Formula	Symmetry	Case	measured	Theory	Remark	Result
InSbSe3	-	atomically thin sheet, in the unit cell of BiSbSe3	-	PBE	doubtful	CBM depth below vacuum 5.25 eV
ScPb2BiO6	Fm-3m	-	-	r2SCAN	-	formation energy from the elements -1.74 eV atom⁻¹
Ba2TiPbO6	Amm2	-	-	PBE	doubtful: it includes the strain energy of another functional's geometry	formation energy from the elements -2.35 eV atom⁻¹
lanthanum scandium oxide (LaScO3)	#156	-	-	r2SCAN	-	hole conductivity effective mass (directional harmonic mean) 2.034 m₀
Pb2BiTaO6	#87	-	-	SevenNet-l3i5 (machine-learned potential)	without LO-TO splitting	highest Γ-point phonon frequency 727 cm^-1
TiSnS4	#164	under biaxial strain of +2.4% in the (0001) plane	-	LDA	-	lowest q = 0 optical phonon frequency ν_opt (minus sign if imaginary) 32.88 cm^-1
indium(II) telluride (InTe)	-	atomically thin sheet	-	r2SCAN	-	ionisation energy 5.65 eV
zinc tin trioxide (ZnSnO3)	#155	R32 starting configuration	-	rigid-ion Morse (force field)	-	isotropic shear modulus μ (Hill approximation) 75.58 GPa; polycrystalline Young's modulus (Hill) 195.9 GPa; C11 268.7 GPa; C12 112.8 GPa; C13 97.59 GPa; C33 285.7 GPa
AsTaO4	#65	at p = 3 GPa	-	LDA	-	volume per atom 11.7 Å³/atom
MnFeNi2P2	#31	under biaxial strain of +2% in the (001) plane	-	PBEsol	-	volume per atom 10.9 Å³/atom
LiVF3	R-3	+1% biaxial strain in the (0001) plane, other dimensions held	-	WC	-	maximum atom-resolved spin moment 2.296 Bohr magnetons
RbLiF2	#15	[100] axis strained uniaxially by -1%	-	HSE06@PBE	-	calculated band gap Eg 8.67 eV
CoNiGeSi	#6	-	-	MACE-MPA-0 (machine-learned potential)	without LO-TO splitting	highest Γ-point phonon frequency 368 cm^-1
TaNbP2	Pmm2	-	-	r2SCAN	-	volume per atom 15.8 Å³/atom
nickel (Ni)	#227	at p = 4.5 GPa	Ni (Fm-3m) at ambient pressure: ordered moment 0.6 μB (for Ni, reduced to saturation at 0 K)	WC	-	DOS near EF (about ±0.2 eV) 2.039 states/eV per atom; DOS spin polarization near EF -60.77 %; maximum atom-resolved spin moment 0.540 Bohr magnetons; relative enthalpy ΔH (vs. HCP) 237.0 meV/atom
FeB-type TiSi	Pnma	+2% biaxial strain in the (001) plane	TiSi (Pnma): a = 6.55, b = 3.64, c = 4.99 Å (published cell of synthetic TiSi, on the paper's own axes); unstrained TiSi (Pnma): density 4.21 g/cm³ (X-ray)	PBEsol	-	a 6.584 Å; b 3.694 Å; length of lattice vector c 4.915 Å; crystal density 4.221 g cm⁻³; mean nearest-neighbor separation 2.481 Å; minimum first-shell coordination distance d_min of Si 2.417 Å